Simulation summary

AgKCsSb(110) surface (Ama2, no. 40), 12.8 Å thin film; DFT-HSE06 (remark: doubtful: the gap is so narrow that the bands may be crossed or inverted); calculated smallest direct gap: 0.153 eV
antifluorite dirubidium oxide; HISS; calculated smallest direct gap: 3.957 eV
Al2TeSe4 (I4/m, no. 87); HSEsol; calculated smallest direct gap: 2.646 eV; hole mass (harmonic mean over directions): 0.958 m_e
ordered In0.2Al0.8P0.4As0.6(010) surface (Cm, no. 8), 8.0 Å thin film; r²SCAN+D3(BJ); calculated smallest direct gap: 1.818 eV
KO (Cmce), (110) surface, 4.8 Å film; SCAN+rVV10; calculated smallest direct gap: 1.578 eV
SnRhTe(110) surface (P21/c, no. 14), 8.8 Å thin film; DFT-r2SCAN (remark: doubtful: the gap is so narrow that the bands may be crossed or inverted); calculated smallest direct gap: 0.211 eV
SnPbS2 (P21/c, no. 14), 2D slab, 3L; DFT (LDA); calculated smallest direct gap: 1.293 eV
SnSSe(110) surface (F-43m, no. 216), 9.4 Å thin film; r²SCAN+D3(BJ); calculated smallest direct gap: 0.762 eV
InLaOSe2 (P4/nmm, no. 129); HLE17; calculated smallest direct gap: 1.272 eV
ordered In0.25Al0.75Sb(010) surface (Cm, no. 8), 6.6 Å thin film; DFT-r2SCAN; calculated smallest direct gap: 0.486 eV
InHgPSe(11-20) surface (R3m, no. 160), 6.3 Å thin film; DFT-r2SCAN; calculated smallest direct gap: 1.336 eV
HfNH (F-43m, no. 216); DFT-HSE06; calculated smallest direct gap: 3.307 eV
Pb2MgS3 (Immm, no. 71); DFT-HSE06; calculated smallest direct gap: 1.889 eV
indium monoarsenide (P42/mnm, no. 136); DFT-r2SCAN; calculated smallest direct gap: 0.214 eV; vs experiment: InAs (F-43m): band gap 0.36 eV
SnAu2BaS4 (I222, no. 23); PBEsol+D3(BJ); calculated smallest direct gap: 1.431 eV
SnCd2Pb2Se5 (R-3m, no. 166); DFT-r2SCAN; calculated smallest direct gap: 0.790 eV
AuLa3S6(110) surface (P-1, no. 2), 7.1 Å thin film; DFT-HSE06; calculated smallest direct gap: 1.731 eV
CuSnBiSe3 (P21/m), (010) surface, 8.1 Å film; BEEF-vdW; calculated smallest direct gap: 0.620 eV
PdPb2Cl6(001) surface (P21/c, no. 14), 8.1 Å thin film; DFT-HSE06; calculated smallest direct gap: 3.224 eV
Cs2PoCl2Br4(101) surface (I4/mmm, no. 139), 12.5 Å thin film; DFT-r2SCAN; calculated smallest direct gap: 3.224 eV
Mg2CdHgTe4 (P3m1), (11-20) surface, 6.9 Å film; DFT-HSE06; calculated smallest direct gap: 2.552 eV
Ag2O3 (Fdd2), (110) surface, 12.1 Å film; DFT-PBEsol (remark: doubtful: the gap is so narrow that the bands may be crossed or inverted); calculated smallest direct gap: 0.119 eV
GeSi4 (I41/amd), (001) surface, 20.5 Å film, hydrogen-capped; LAK; calculated smallest direct gap: 1.280 eV
WZrBaN4 (P21/m, no. 11); DFT-HSE06; calculated smallest direct gap: 2.878 eV